Compound & Space group & Case & Theory & Result & measured \\
\hline
indium scandium nitride InSc₃N₄ & R3m & +3.6% biaxial strain in the (0001) plane & r2SCAN & a-axis lattice constant 3.607 angstrom; unit cell dimension c 32.91 angstrom; ρ 4.107 g/cm3; mean NN distance 2.114 angstrom; distance from nitrogen to the closest atom in its first coordination shell 2.088 angstrom; maximum first-shell bond length around nitrogen 2.201 angstrom & - \\
AgFeSnSe4 & Imma & - & PBEsol & a-axis lattice constant 7.347 angstrom; unit-cell edge length b 7.722 angstrom; unit cell dimension c 10.85 angstrom; ρ 6.458 g/cm3; mean NN distance 2.463 angstrom; distance from silver to the closest atom in its first coordination shell 2.570 angstrom & - \\
PbSiC₂ & Pmm2 & at 1.5 GPa & r2SCAN+rVV10 & a-axis lattice constant 2.665 angstrom; unit-cell edge length b 3.119 angstrom; unit cell dimension c 7.333 angstrom; ρ 7.065 g/cm3; mean NN distance 1.886 angstrom; distance from lead to the closest atom in its first coordination shell 2.519 angstrom & - \\
C4H5IN2O & P-1 & at 4 GPa & r2SCAN+D3(BJ) & a-axis lattice constant 6.231 angstrom; unit-cell edge length b 7.038 angstrom; unit cell dimension c 6.759 angstrom; ρ 2.917 g/cm3; mean NN distance 1.239 angstrom; distance from iodine to the closest atom in its first coordination shell 2.038 angstrom & C4H5IN2O (P-1): a = 6.526, b = 7.349, c = 7.64 Å (single crystal, 293 K, single-crystal diffraction, on the paper's own axes) \\
CaLaAuSSe₂ & Cmcm & at 2 GPa & r2SCAN & a-axis lattice constant 4.089 angstrom; unit-cell edge length b 13.24 angstrom; unit cell dimension c 10.69 angstrom; ρ 6.494 g/cm3; mean NN distance 2.690 angstrom; distance from gold to the closest atom in its first coordination shell 2.567 angstrom & - \\
strontium copper manganese germanide SrCuMnGe₂ & I-4m2 & +1% uniaxial strain along [001] & PBEsol & a-axis lattice constant 4.196 angstrom; unit cell dimension c 10.54 angstrom; ρ 6.287 g/cm3; mean NN distance 2.622 angstrom; distance from manganese to the closest atom in its first coordination shell 2.464 angstrom; maximum first-shell bond length around manganese 2.464 angstrom & - \\
Y5O7 & C2/m & - & r2SCAN & a-axis lattice constant 10.99 angstrom; unit-cell edge length b 3.255 angstrom; unit cell dimension c 9.520 angstrom; ρ 5.641 g/cm3; mean NN distance 2.271 angstrom; conventional unit cell angle β 105.9 deg & - \\
KB6 & Pm-3m & - & r2SCAN & a-axis lattice constant 4.211 angstrom; ρ 2.312 g/cm3; mean NN distance 1.880 angstrom & a = 4.232 Å, density 2.28 g/cm³ (cubic) \\
In₅P₂As₃ & I-4m2 & +0.8% biaxial strain in the (110) plane & HSE06 & a-axis lattice constant 4.256 angstrom; unit cell dimension c 30.32 angstrom; ρ 5.206 g/cm3; mean NN distance 2.607 angstrom; distance from phosphorus to the closest atom in its first coordination shell 2.578 angstrom; maximum first-shell bond length around phosphorus 2.579 angstrom & - \\
CoPSe & P2₁/c & +1.2% biaxial strain in the (100) plane & HSE06 & a-axis lattice constant 5.738 angstrom; unit-cell edge length b 5.614 angstrom; unit cell dimension c 5.773 angstrom; ρ 6.243 g/cm3; mean NN distance 2.250 angstrom; distance from cobalt to the closest atom in its first coordination shell 2.217 angstrom & CoPSe (pyrite type, high-pressure modification, Pa-3): density 6.29 g/cm³ (298 K, X-ray density) \\
C₁₈H₁₂ClN₃O₃ & P-1 & at 8 GPa & rVV10 & a-axis lattice constant 5.228 angstrom; unit-cell edge length b 6.557 angstrom; unit cell dimension c 17.49 angstrom; ρ 2.039 g/cm3; mean NN distance 1.200 angstrom; distance from chlorine to the closest atom in its first coordination shell 1.747 angstrom & C18H12ClN3O3 (P-1): a = 5.882, b = 7.542, c = 18.054 Å (single crystal, 293 K, single-crystal X-ray diffraction, on the paper's own axes) \\
intermetallic MgTiCdGa & Pmmm & - & r2SCAN & a-axis lattice constant 3.980 angstrom; unit-cell edge length b 4.091 angstrom; unit cell dimension c 4.353 angstrom; ρ 5.959 g/cm3; mean NN distance 2.854 angstrom; distance from titanium to the closest atom in its first coordination shell 2.854 angstrom & - \\
vanadium tungsten nitride V₂WN₃ & P3 & - & r2SCAN & a-axis lattice constant 4.988 angstrom; unit cell dimension c 5.460 angstrom; ρ 9.251 g/cm3; mean NN distance 1.972 angstrom; distance from vanadium to the closest atom in its first coordination shell 1.905 angstrom; maximum first-shell bond length around vanadium 2.071 angstrom & - \\
Hf4TiSe5Te5 & P3m1 & -0.75% uniaxial strain along [1-100] & r2SCAN+rVV10 & a-axis lattice constant 3.797 angstrom; unit cell dimension c 32.62 angstrom; ρ 7.287 g/cm3; mean NN distance 2.724 angstrom; distance from selenium to the closest atom in its first coordination shell 2.564 angstrom; maximum first-shell bond length around selenium 2.683 angstrom & - \\
C₄H₅BrClN₃ & P-1 & at 0.5 GPa & r2SCAN+D3(BJ) & a-axis lattice constant 5.791 angstrom; unit-cell edge length b 7.077 angstrom; unit cell dimension c 8.228 angstrom; ρ 2.189 g/cm3; mean NN distance 1.239 angstrom; distance from bromine to the closest atom in its first coordination shell 1.880 angstrom & - \\
CaTaNbRu3 & I4/mmm & - & PBEsol & a-axis lattice constant 4.463 angstrom; unit cell dimension c 20.24 angstrom; ρ 10.17 g/cm3; mean NN distance 2.707 angstrom & - \\
YAuSTe & R-3m & - & r2SCAN+rVV10 & a-axis lattice constant 4.493 angstrom; unit cell dimension c 36.48 angstrom; ρ 6.962 g/cm3; mean NN distance 2.702 angstrom & - \\
NbTe & P63/mmc & - & r2SCAN & a-axis lattice constant 4.541 angstrom; unit cell dimension c 5.275 angstrom; ρ 7.773 g/cm3; mean NN distance 2.786 angstrom; distance from niobium to the closest atom in its first coordination shell 2.638 angstrom; maximum first-shell bond length around niobium 2.935 angstrom & - \\
TiSi₃O₈ & P2/m & +1.5% biaxial strain in the (001) plane & r2SCAN & a-axis lattice constant 4.349 angstrom; unit-cell edge length b 2.773 angstrom; unit cell dimension c 8.530 angstrom; ρ 4.199 g/cm3; mean NN distance 1.809 angstrom; distance from oxygen to the closest atom in its first coordination shell 1.786 angstrom & - \\
HfCuGa2 & Cmcm & - & r2SCAN & a-axis lattice constant 3.977 angstrom; unit-cell edge length b 9.897 angstrom; unit cell dimension c 6.358 angstrom; ρ 10.12 g/cm3; mean NN distance 2.583 angstrom; distance from gallium to the closest atom in its first coordination shell 2.507 angstrom & - \\
C₁₂H₃₆Br₂P₄Tc & I-42m & - & rVV10 & a-axis lattice constant 9.389 angstrom; unit cell dimension c 11.95 angstrom; ρ 1.772 g/cm3; mean NN distance 1.231 angstrom; distance from hydrogen to the closest atom in its first coordination shell 1.094 angstrom; maximum first-shell bond length around hydrogen 1.099 angstrom & a = 9.477, c = 12.123 Å (150 K, X-ray diffraction) \\
Ag₂Te₂Se & C2/m & -1.5% biaxial strain in the (001) plane & r2SCAN & a-axis lattice constant 7.158 angstrom; unit-cell edge length b 4.092 angstrom; unit cell dimension c 9.209 angstrom; ρ 7.024 g/cm3; mean NN distance 2.751 angstrom; distance from tellurium to the closest atom in its first coordination shell 2.690 angstrom & - \\
Cu₂CdSnSeTe₃ & Cm & - & r2SCAN & a-axis lattice constant 8.700 angstrom; unit-cell edge length b 8.714 angstrom; unit cell dimension c 7.446 angstrom; ρ 5.914 g/cm3; mean NN distance 2.547 angstrom; conventional unit cell angle β 125.3 deg & - \\
Ag4SnSb & P4mm & - & PBEsol & a-axis lattice constant 4.191 angstrom; unit cell dimension c 6.831 angstrom; ρ 9.301 g/cm3; mean NN distance 2.805 angstrom & - \\
IrTe₆I₃ & R-3c & - & r2SCAN+rVV10 & a-axis lattice constant 15.48 angstrom; unit cell dimension c 10.01 angstrom; ρ 6.418 g/cm3; mean NN distance 2.808 angstrom & - \\
Ge₃Si₂C₃ & P-6m2 & - & r2SCAN+rVV10 & a-axis lattice constant 3.417 angstrom; unit cell dimension c 14.23 angstrom; ρ 3.577 g/cm3; mean NN distance 1.973 angstrom & - \\
GeSiC & P-3m1 & -1.2% biaxial strain in the (0001) plane & r2SCAN+rVV10 & a-axis lattice constant 3.010 angstrom; unit cell dimension c 11.04 angstrom; ρ 4.322 g/cm3; mean NN distance 1.901 angstrom; distance from carbon to the closest atom in its first coordination shell 1.846 angstrom; maximum first-shell bond length around carbon 2.010 angstrom & - \\
intermetallic BaSrZn₆In & P3m1 & - & r2SCAN & a-axis lattice constant 6.015 angstrom; unit cell dimension c 6.334 angstrom; ρ 6.124 g/cm3; mean NN distance 2.780 angstrom & - \\
Cd6Rh2Pt & P-3m1 & - & PBEsol & a-axis lattice constant 4.590 angstrom; unit cell dimension c 8.590 angstrom; ρ 11.39 g/cm3; mean NN distance 2.763 angstrom & - \\
strontium iron copper oxide Sr₂FeCuO₄ & C2/m & at 1.5 GPa & HSE06 & a-axis lattice constant 15.42 angstrom; unit-cell edge length b 3.586 angstrom; unit cell dimension c 8.612 angstrom; ρ 5.003 g/cm3; mean NN distance 1.967 angstrom; distance from oxygen to the closest atom in its first coordination shell 1.788 angstrom & - \\
chromium boride Cr₃B₄ & Immm & -1.6% uniaxial strain along [001] & r2SCAN & a-axis lattice constant 2.913 angstrom; unit-cell edge length b 2.937 angstrom; unit cell dimension c 12.77 angstrom; ρ 6.055 g/cm3; mean NN distance 1.907 angstrom; distance from chromium to the closest atom in its first coordination shell 2.109 angstrom & Cr3B4 (Immm): a = 2.949, b = 2.992 Å (powder, X-ray diffraction, on the paper's own axes); unstrained Cr3B4 (orthorhombic, Immm): density 5.76 g/cm³ \\
C₉H₁₁NO₃ & P1 & at 2 GPa & rVV10 & a-axis lattice constant 4.613 angstrom; unit-cell edge length b 6.338 angstrom; unit cell dimension c 6.906 angstrom; ρ 1.538 g/cm3; mean NN distance 1.134 angstrom; distance from nitrogen to the closest atom in its first coordination shell 1.030 angstrom & C9H11NO3 (P1): a = 4.801, b = 6.552, c = 7.505 Å (single crystal, 173 K, single-crystal X-ray diffraction, on the paper's own axes) \\